Computed values

| compound | symmetry | case | method | mean atomic volume [Å3/atom] | measured |
|---|---|---|---|---|---|
| rhenium molybdenum oxide Re$_{2}$MoO$_{9}$ | #123 | -3% uniaxial strain along [110] | PBE | 13.6 | - |
| gamma-TiAl | #123 | - | PBE | 16.2 | - |
| Pb$_{2}$Si$_{2}$CGe$_{3}$ | #38 | - | PBE | 24.0 | - |
| magnesium zinc oxide MgZn$_{2}$O$_{3}$ | #156 | - | PBEsol | 11.9 | - |
| ordered TiCoGe$_{0.5}$Si$_{0.5}$ | #174 | - | PET-OMat-S (machine-learned potential) | 13.4 | - |
| Sc2InGaAl2N6 | C2 | at 8 GPa | PBEsol | 9.9 | - |
| face-centered cubic Ba | - | - | PBE | 54.3 | Ba (Im-3m): volume 63.44 Å³/atom (300 K, diffraction) |
| HfPtSe$_{2}$Te$_{2}$ | #10 | at 1.5 GPa | r²SCAN | 25.4 | - |
| ZrN | P63/mmc | +1% uniaxial strain along [0001] | r²SCAN | 12.6 | unstrained ZrN (Fm-3m): volume 11.99 Å³/atom (diffraction) |
| GaAl$_{6}$PAs$_{6}$ | #44 | - | GFN1-xTB (tight binding) | 21.9 | - |
| ordered In$_{0.5}$Ga$_{0.5}$N | #160 | +0.75% biaxial strain in the (0001) plane | revPBE+D3 | 14.0 | - |
| Ga$_{3}$P$_{2}$As | #156 | - | r2SCAN+D3(BJ) | 20.8 | - |
| Ru2FePb | Fm-3m | - | PBE | 15.7 | - |
| ScAlBN$_{3}$ | #156 | - | PET-OMAD-S (machine-learned potential) | 10.1 | - |
| Si4Ge3 | C2/m | - | PBE | 19.9 | - |
| CdCl2-type CoCl$_{2}$ | #166 | -0.75% biaxial strain in the (0001) plane | rev-vdW-DF2 | 19.7 | unstrained CoCl2 (R-3m): volume 21.09 Å³/atom (diffraction) |